DFT results

r2SCAN predicts that a neutral missing hafnium atom (v_Hf) (site 1 of 2) in Hf2WIrO8 (Cmm2, #35) (24-atom cell) has a density of electronic states g(E) within roughly 0.4 eV on either side of the Fermi level of 0.370 states/eV per atom.
HSE06 predicts that the (11-20) surface of Hf2PtNiSi2 (R3m) (4.2 Å film) has a CBM depth below vacuum of 3.48 eV.
r2SCAN predicts that the (11-20) surface of In3GaP2Sb2 (R3m) (4.3 Å film) has a specific surface energy of 0.44 J/m2.
r2SCAN+SOC gives a neutral missing tin atom (v_Sn) (site 2 of 2) in La8Sn5Te (I-4, #82) (28-atom cell) a density of electronic states g(E) within roughly 0.4 eV on either side of the Fermi level of 0.913 states/eV per atom.
HSE06 gives a (101)-oriented Sc2Cu2Sn surface (P4/mbm, #127) (9.3 Å film) a work function Φ of 3.39 eV.
rVV10 predicts that the neutral molybdenum self-interstitial (Mo_i) in WTiMo2Se8 (Pmm2, #25) (24-atom cell) (remark: doubtful: the average over energy may be far from the value at the Fermi level itself, and can even change the other way) has a density of electronic states g(E) within roughly 0.4 eV on either side of the Fermi level of 0.137 states/eV per atom.
optB86b-vdW gives the (0001) surface of Rh3Al4 (R-3m) (20.2 Å film) (remark: doubtful: it includes the strain energy of another functional's geometry) a specific surface energy of 1.70 J/m2.
HISS gives a carbon-on-germanium substitution (C_Ge) (site 5 of 5) in Sn3Ge5Si4 (Cm, #8) (1 in 15) a calculated highest occupied to lowest unoccupied eigenvalue gap of 0.081 eV.
r2SCANh predicts that a neutral missing oxygen atom (v_O) (site 2 of 3) in Rb4K2Fe2O5 (Cm, #8) (26-atom cell) has a calculated largest energy gap near the Fermi level of 1.228 eV, a calculated highest occupied to lowest unoccupied eigenvalue gap of 0.637 eV, a net spin magnetic moment per cell of 2 μ_B and a highest spin magnetic moment among all atomic sites of 3.356 μ_B.
HSE06 predicts that a gallium-on-tantalum substitution (Ga_Ta) in alpha-Ta2C (P-3m1, #164) (1 in 18) has a substitution energy E_sub of 3.01 eV.
PET-MAD-S 1.6 (machine-learned potential) predicts that Sb substituting for Sn (site 2 of 3) in Sn3Ge2 (F222) (1 in 18) has a substitution energy E_sub of 0.24 eV.
PBEsol gives MgZrCo (Cmcm) (remark: without LO-TO splitting) a highest optical phonon frequency at Γ of 279 cm^-1.
LDA gives PtSe2 (R-3m, #166) a calculated highest occupied to lowest unoccupied eigenvalue gap of 0.000 eV.
r2SCAN gives a phosphorus-on-sulfur substitution (P_S) (site 2 of 6) in a sheet of ordered W0.8Mo0.2S1.2Te0.8 (1 in 18) a net spin magnetic moment per cell of 1 μ_B and a highest spin magnetic moment among all atomic sites of 0.193 μ_B.
r2SCAN predicts that a (001)-oriented TaW5Mo6 surface (Immm, #71) (20.1 Å film) has a nearest-neighbor distance averaged over all atoms of 2.705 Å, a slab thickness d between the centres of the outermost atoms of 17.91 Å and a smallest interatomic separation of 2.634 Å.
Experimentally, KNbO3 (orthorhombic perovskite, Amm2) has a formation enthalpy of -1336 kJ/mol (powder, 298 K, oxide melt solution calorimetry with thermochemical cycle). WC gives KNbO3 (R-3, #148) (remark: doubtful: it includes the strain energy of another functional's geometry) a ΔE_f of -2.57 eV atom⁻¹.
HSE06 gives ordered Sr0.5Ca0.5InAlTe2Se2 (P2, #3) a mean atomic volume of 31.4 Å³/atom.
rMS-RPBEl predicts that Hf3C (P6322, #182) has a density of electronic states g(E) within roughly 0.4 eV on either side of the Fermi level of 0.856 states/eV per atom.
v2-sregTM gives a (101)-oriented HfTa4Nb5 surface (P4/mmm, #123) (12.9 Å film) a work function Φ of 3.84 eV.
PBEsol gives CaIrGa4 (Pmma, #51) a lowest optical-branch frequency at the BZ center (negative for an imaginary mode) of 53.92 cm^-1.
HISS gives a 2D form of Mo3S2Se3Te (Cm, #8) (2 layers) (remark: doubtful) a CBM depth below vacuum of 3.59 eV.
r2SCAN gives a (010)-oriented Ti2Nb3N5 surface (C2/m, #12) (6.5 Å film) a density of electronic states g(E) within roughly 0.2 eV on either side of the Fermi level of 0.543 states/eV per atom.
r2SCAN predicts that a slab cut parallel to the (001) plane of NbGaF6 (about 13 Å thick (on the ordered crystal's own axes)) has an ionization energy of 7.55 eV.
r2SCAN predicts that a neutral missing indium atom (v_In) in ordered In0.25Ga0.25Al0.5N (I-42m, #121) (40-atom cell) has a net spin magnetic moment per cell of 3 μ_B and a highest spin magnetic moment among all atomic sites of 0.540 μ_B.